{"formula": "rhombohedral In₂PSb", "sg": "R3m", "case": "-1.5% uniaxial strain along [0001]", "xc": "GGA-PBEsol", "density of electronic states g(E) within roughly 0.2 eV on either side of the Fermi level [states/eV per atom]": 0.046, "ΔE vs. the undeformed cell [meV/atom]": 2.022, "uniaxial stress σ (positive in tension) [GPa]": -1.287}
{"formula": "cubic As₂Pd", "sg": "Pa3̄", "xc": "HSE", "calculated bandgap [eV]": 0.00}
{"formula": "orthorhombic NbO₄V", "sg": "Cmmm", "case": "+3% biaxial strain in the (010) plane", "xc": "GGA-PBEsol", "mean atomic volume [Å³ per atom]": 11.3}
{"formula": "monoclinic FeLiO₇P₂", "sg": "P2₁", "case": "-1.5% biaxial strain in the (001) plane", "xc": "GGA-PBEsol", "magnetic moment per atom [μB/atom]": 0.45}
{"formula": "SbSnTe₄Y", "case": "2D form, on the lattice of SnBiSbTe4", "xc": "revTPSS", "remark": "doubtful", "electron affinity χ [eV]": 5.33}
{"formula": "AgHgAsS3", "sg": "Cc", "case": "-1% biaxial strain in the (001) plane", "xc": "PBE+D3(BJ)", "calculated minimum direct band gap [eV]": 1.274, "measured": "unstrained AgHgAsS3 (Cc): band gap = 1.9 eV (powder)"}
{"formula": "As₄Br₃P₃", "case": "2D form", "xc": "GGA-PBEsol", "remark": "doubtful", "ionisation energy [eV]": 5.42}
{"formula": "PbSi2C2Sn", "sg": "P3m1", "xc": "rev-vdW-DF2", "mean atomic volume [Å³ per atom]": 16.9}
{"formula": "monoclinic CdO₂Sn", "sg": "Cm", "xc": "DFT-LDA", "hole effective mass m_h* harmonically averaged over directions [m_0]": 0.301}
{"formula": "tetragonal Bi₂CaMn", "sg": "P4/nmm", "case": "+1.2% biaxial strain in the (100) plane", "xc": "GGA-PBEsol", "lattice parameter c [Å]": 10.66, "ρ_calc [g/cm3]": 8.072, "mean nearest-neighbour distance [Å]": 3.008, "shortest Ca–neighbor distance in the first coordination shell [Å]": 3.328, "maximum distance from Ca to its first-shell neighbors [Å]": 3.576, "lattice strain Δd/d_0 of the (100) planes [%]": -1.071, "measured": "unstrained Bi2CaMn (P4/nmm): a = 4.498, c = 11.069 Å (295 K, neutron powder diffraction)"}
{"formula": "NaCl-type AsSn", "xc": "GGA-PBEsol", "ρ_calc [g/cm3]": 6.888, "mean nearest-neighbour distance [Å]": 2.858, "lattice parameter along the a axis [Å]": 5.716, "average of the 6 shortest interatomic distances from the As site [Å]": 2.858, "measured": "a = 5.681 Å (NaCl type)"}
{"formula": "monoclinic HfN₂Ti", "sg": "C2", "case": "+2.4% biaxial strain in the (001) plane", "xc": "GGA-PBEsol", "lattice parameter along the a axis [Å]": 5.485, "length of lattice vector b [Å]": 9.500, "lattice parameter c [Å]": 5.277, "ρ_calc [g/cm3]": 9.817, "mean nearest-neighbour distance [Å]": 2.169, "shortest Hf–neighbor distance in the first coordination shell [Å]": 2.191}
{"formula": "monoclinic BaMg₄Sb₄Sr", "sg": "P2/m", "xc": "GGA-PBEsol", "ρ_calc [g/cm3]": 4.389, "mean nearest-neighbour distance [Å]": 2.973, "lattice parameter along the a axis [Å]": 7.909, "length of lattice vector b [Å]": 4.733, "lattice parameter c [Å]": 8.179, "conventional unit cell angle β [degrees]": 90.10}
{"formula": "trigonal SeTaTe₃W", "sg": "P3m1", "xc": "PBE+D3(BJ)", "ρ_calc [g/cm3]": 9.602, "mean nearest-neighbour distance [Å]": 2.698, "lattice parameter along the a axis [Å]": 3.504, "lattice parameter c [Å]": 13.44, "average of the 6 shortest interatomic distances from the Ta site [Å]": 2.770}
{"formula": "SrCaNb2O6", "sg": "P4/mmm", "xc": "SevenNet-0 (machine-learned potential)", "formation energy per atom [eV atom⁻¹]": -2.73}
{"formula": "rhombohedral F₆MnNiRb₂", "sg": "R3m", "xc": "PBE+U", "highest spin magnetic moment among all atomic sites [μB]": 4.660}